We ran r²SCAN+U on monoclinic Li4NiFe3(PO4)4 [Pm] and found that its magnetic moment is 0.07 Bohr magnetons per atom.

When orthorhombic PdPS [Pbcn] is calculated with r²SCAN+rVV10, the E_f is -0.51 eV atom⁻¹.

We ran r²SCAN on BaIr3Ga2 [P6/mmm] and found that its mass per unit volume is 12.86 g/cm^3, its crystal binding energy relative to isolated atoms is 5.34 eV atom⁻¹ and its DOS at the Fermi level is 0.50 per eV per atom.

We ran PBEsol on an orthorhombic Ca7Ga3N2(100) slab [Cmmm] and found that its work function is 2.78 eV.

When orthorhombic Y3AlSe6 [Cmc2_1] is calculated with r²SCAN+rVV10, the mean atomic volume is 25.8 A^3/atom.

We ran r²SCANh on cubic LaIn7Al24P32 [P-43m] and found that its mean atomic volume is 21.9 A^3/atom.

We ran r²SCAN+rVV10 on Gd3Pt5 [P-62m] and found that its E_f is -1.18 eV atom⁻¹.

We ran HSE06 on monoclinic Gd2SiO5 and found that its computed direct band gap is 6.60 eV. Experimentally, it has a band gap of 5.95 eV.